First-principles data

Compound & Symmetry & Functional & ΔH$_{f}$ [eV atom⁻¹] & expt. \\
\hline
GdPt & #62 & HSE06+D3 & -1.27 & formation enthalpy = -218.6 kJ/mol (powder, direct synthesis calorimetry) \\
pyrite-type PtSb$_{2}$ & - & BEEF-vdW & -0.41 & formation enthalpy = -161 kJ/mol (at 298 K, by direct synthesis calorimetry) \\